## rhombohedral GaAlLu2O6 [No. 146]
MACE-MPA-0 (machine-learned potential) results
V/N: 11 A^3/atom

## orthorhombic NiHfSi2 [No. 31], (100) surface plane, 5.7-Å-thick slab
PET-OMat-S (machine-learned potential) results
γ_surf: 1.3 J m⁻²

## AlIn3Sc2N6, (010)-oriented film, thickness: approx. 10 Å, indexing: ordered cell, substitution: P for outermost N
HSE03 results
theoretical band gap Eg: 0.0 eV

## orthorhombic Sn3PbO8 [No. 65], (010) surface plane, 10.4-Å-thick slab
PBE+D3(BJ) results
remark: doubtful: it includes the strain energy of another functional's geometry
γ_surf: 1.2 J m⁻²

## InGa3Se4 [Cm], sheet, 2 layers
PBE+D3(BJ) results
direction-averaged hole mass mh (harmonic mean): 1.825 m_e

## tetragonal Ti2ZrHfO8 [No. 82]
DFT (PBEsol) results
V/N: 11 A^3/atom

## tetragonal MoWO6 [No. 103], point defect Ta_Mo, 1 of 4 replaced
DFT (PBEsol) results
lattice constant c: 7.942 Å
⟨d⟩ from the doped site to its 5 NNs: 1.922 Å

## trigonal NbTaC [No. 156], (11-20) surface plane, 4.7-Å-thick slab
DFT (PBE) results
near-Fermi-level density of states (DOS, window half-width ≈ 0.2 eV): 0.781 states/eV per atom

## CsRbH2 [R-3m], (11-20) surface, 11.0 Å film
WC results
theoretical direct gap Eg,dir: 2.157 eV

## monoclinic WTaCN [No. 8]
WC results
theoretical band gap Eg: 0.0 eV

## orthorhombic VSi [No. 38]
DFT (PBE) results
near-Fermi-level density of states (DOS, window half-width ≈ 0.2 eV): 0.563 states/eV per atom
average electron speed at the Fermi level: 4.346 10⁵ m/s

## orthorhombic TiZr2HfO8 [No. 65], (010) surface plane, 10.3-Å-thick slab
PET-MAD-S 1.6 (machine-learned potential) results
γ_surf: 1.2 J m⁻²

## monoclinic Al4GaP5 [No. 8], point defect V_P^0 (site 2 of 5), supercell of 30 atoms
DFT-LDA results
remark: doubtful: the moment doesn't fit the electron count, so bands are partly filled on this k-mesh
cell spin magnetic moment: 0.603 Bohr magnetons
largest local magnetic moment (spin contribution): 0.073 Bohr magnetons

## tetragonal NiCoMn2 [No. 123], (110) surface plane, 8.1-Å-thick slab
DFT (PBEsol) results
net magnetization: 2.1 μ_B/atom

## GeSi3 [Cmcm]
SevenNet-0 (machine-learned potential) results
heat of formation: 0.0 eV/atom

## rhombohedral SnCdP2 [No. 160], point defect Sb_Cd, 1 of 7 replaced
PET-MAD-S 1.6 (machine-learned potential) results
substitutional energy: 1.3 eV

## rock-salt TiN [No. 225], (001) surface plane, 8.5-Å-thick slab
DFT (PBE) results
γ_surf: 1.3 J m⁻²

## monoclinic Mo2W2STe7 [No. 6], ultrathin sheet, 1-layer slab
PBE+rVV10L results
near-Fermi-level density of states (DOS, window half-width ≈ 0.2 eV): 0.303 states/eV per atom

## Ru, (111)-oriented film, ~11 Å thick, outermost Ru replaced by Co
DFT (PBEsol) results
net magnetization: 0.7 μ_B/atom

## alpha-GeSe
HSE06 hybrid DFT results
theoretical direct gap Eg,dir: 1.450 eV
measured: smallest direct gap = 1.15 eV (single crystal, room-temperature absorption)

## orthorhombic Ge3Si5 [No. 35]
DFT (PBE) results
theoretical width of the largest electronic gap close to EF: 0.428 eV
theoretical ε(lowest unoccupied) − ε(highest occupied): 0.428 eV

## tetragonal MnFe [No. 123], (101) surface plane, 4.0-Å-thick slab
PET-OMat-S (machine-learned potential) results
γ_surf: 2.5 J m⁻²

## cubic Zn4SeS3 [No. 215], point defect Ga_Zn, 1 of 16 replaced
DFT-LDA results
largest local magnetic moment (spin contribution): 0.185 Bohr magnetons

## orthorhombic AlNaAsI [No. 69], (110) surface plane, 14.7-Å-thick slab
HSE06@PBE results
electron affinity: 3.4 eV